Simulation summary

- trigonal indium scandium nitride (In₅ScN₆) (P31m, no. 157), keeping the In₅AlN₆ lattice: DFT (r2SCAN) ΘD (elastic) 372.8 K
- trigonal Cd₂STe (P3m1, no. 156): PET-OMat-S (machine-learned potential) average volume per atom 31.0 Å³ per atom
- tetragonal WSi₂ (I4/mmm, no. 139): DFT (PBE) (remark: without LO-TO splitting) highest phonon wavenumber at q = 0 (without LO–TO splitting) 442 cm⁻¹; vs expt.: WSi2 (I4/mmm): highest zone-centre phonon 450 cm⁻¹ (film, Raman scattering)
- monoclinic Ru₃Co₂Al₅ intermetallic (P2/m, no. 10), +1.5% [100] uniaxial strain: DFT (PBE) D(E) averaged from about 0.2 eV below to about 0.2 eV above EF 0.621 states/eV per atom, strain energy per atom 2.183 meV/atom, longitudinal stress in uniaxial tension (+) or compression (−) 3.763 GPa
- tetragonal WGeSi (I4mm, no. 107), -1% isotropic strain within the (001) plane: DFT (PBE) D(E) averaged from about 0.2 eV below to about 0.2 eV above EF 0.167 states/eV per atom, mean carrier speed at the Fermi energy 5.080 10⁵ m/s
- tetragonal sodium lead arsenide (NaPbAs) (P4/nmm, no. 129): DFT (PBEsol) density 5.700 g cm⁻³, ⟨dNN⟩ 2.939 Å, mean Pb-site bond distance (CN = 4) 2.997 Å
- orthorhombic SnGePbSiO₈ (Imm2, no. 44): DFT (r2SCAN) average volume per atom 10.7 Å³ per atom
- orthorhombic lutetium yttrium indium oxide (LuYIn₂O₆) (Imm2, no. 44): B3LYP+D3(BJ)-ATM calculated lowest direct bandgap 4.079 eV
- trigonal SnPtS₃Se (P3m1, no. 156), +1.6% isotropic strain within the (0001) plane: PBE+D3(BJ) ε⊥ (normal to the (0001) plane) -1.740 %
- Al6SbAs5 (P3m1): GFN1-xTB (tight binding) (remark: without LO-TO splitting) highest phonon wavenumber at q = 0 (without LO–TO splitting) 410 cm⁻¹
- In7GaAs8 (Pm), -2.25% biaxial strain in the (001) plane: DFT (r2SCAN) strain energy per atom 11.64 meV/atom, mean in-plane stress σ∥ (positive = tensile) -3.067 GPa
- Ag: SevenNet-l3i5 (machine-learned potential) Hill shear modulus 21.57 GPa, Young's modulus E in the Hill approximation 60.08 GPa, elastic modulus C11 111.0 GPa, elastic modulus C12 84.20 GPa, elastic modulus C44 29.69 GPa; vs expt.: shear modulus 27 GPa, Young's modulus 82.7 GPa (isotropic), C11 124 GPa (single crystal, 300 K), C12 89.4 GPa (single crystal), C44 46 GPa (fcc, single crystal)
- monoclinic RbMnPBr (Cc, no. 9): DFT (PBEsol) (remark: not the ground state) maximum site-projected spin moment 2.000 μ_B
- hexagonal BaEuRu₄Al₆ intermetallic (P6/mmm, no. 191): MACE-MPA-0 (machine-learned potential) (remark: doubtful: it relaxed to a cell whose proportions differ from the given one's by over 8%) formation energy from the elements -0.36 eV/atom
- MgSnO3 (P4mm): mBJ (remark: doubtful) harmonic average of the effective mass of holes over crystal directions 3.247 mₑ
- trigonal magnesium zinc oxide (MgZnO₂) (P3m1, no. 156): GLLB-SC calculated lowest direct bandgap 3.616 eV; vs expt.: MgZnO2 (alloy, P63mc): band gap 4.5 eV (film)
- Sr2Hf2O5Te (I422), at 2 GPa: DFT (PBEsol) average volume per atom 16.2 Å³ per atom
- WMo2N3 (P-3m1), +3% biaxial strain in the (0001) plane, other dimensions held: optB88-vdW D(E) averaged from about 0.4 eV below to about 0.4 eV above EF 0.490 states/eV per atom
- orthorhombic gallium aluminum phosphide (Ga₅AlP₆) (C222, no. 21), +2.4% isotropic strain within the (001) plane: DFT (r2SCAN) average volume per atom 20.8 Å³ per atom
- monoclinic silver zinc gallium oxide (AgZn₂GaO₄) (P2/m, no. 10), at 6 GPa: DFT (PBEsol) calculated band gap 0.79 eV
- orthorhombic iron nickel boride (FeNiB₂) (Amm2, no. 38): DFT (PBE) D(E) averaged from about 0.2 eV below to about 0.2 eV above EF 0.427 states/eV per atom, mean carrier speed at the Fermi energy 3.194 10⁵ m/s, near-EF spin polarization 8.55 %, maximum site-projected spin moment 1.014 μ_B
- wurtzite GaN (P63mc), at 8 GPa: DFT (r2SCAN) calculated lowest direct bandgap 2.814 eV; vs expt.: GaN (wurtzite, P63mc) at ambient pressure: band gap 3.5 eV
- MoO2Br2 (Cc), +3% shear strain between [001] and [010]: DFT-LDA electron effective mass 0.59 mₑ
- t-Te: SevenNet-l3i5 (machine-learned potential) (remark: without LO-TO splitting) highest phonon wavenumber at q = 0 (without LO–TO splitting) 101 cm⁻¹; vs expt.: highest zone-centre phonon 141.2 cm⁻¹ (powder, Raman)
- CSi3 (P3m1): DFT (PBE) average volume per atom 14.9 Å³ per atom
- monoclinic cadmium mercury sulfide (Cd₇HgS₈) (Cm, no. 8), +2% isotropic strain within the (010) plane: DFT (PBEsol) strain energy per atom 4.719 meV/atom, mean in-plane stress σ∥ (positive = tensile) 1.662 GPa
- Mg5ZnO6 (C2/m), +1% biaxial strain in the (001) plane: rigid-ion Morse (force field) strain energy per atom 2.014 meV/atom, mean in-plane stress σ∥ (positive = tensile) 3.358 GPa
- cubic magnesium tin oxide (Mg₃SnO₄) (Pm3̄m, no. 221): DFT (PBE) density 4.422 g cm⁻³, ⟨dNN⟩ 2.289 Å, lattice parameter a 4.579 Å, mean Sn-site bond distance (CN = 6) 2.289 Å
- orthorhombic Nb₃Mo₃Al₂ intermetallic (Pmm2, no. 25), +0.8% [100] uniaxial strain: DFT (r2SCAN) lattice parameter a 5.099 Å, b-axis length 5.059 Å, length of lattice vector c 5.045 Å, density 7.917 g cm⁻³, ⟨dNN⟩ 2.589 Å, shortest Al nearest-neighbour distance 2.807 Å
- tetragonal lead zirconium oxide (PbZrO₃) (P4mm, no. 99), keeping the PbTiO₃ lattice: rev-vdW-DF2 ⟨dNN⟩ 2.079 Å, average distance from the Zr site to the atoms in its nearest-neighbour shell 1.948 Å
- Cd7ZnS8 (P3m1): HSE06@PBE calculated lowest direct bandgap 2.182 eV
- trigonal vanadium tin sulfide (VSnS₄) (P3m1, no. 156): LDA (VWN) calculated band gap 0.00 eV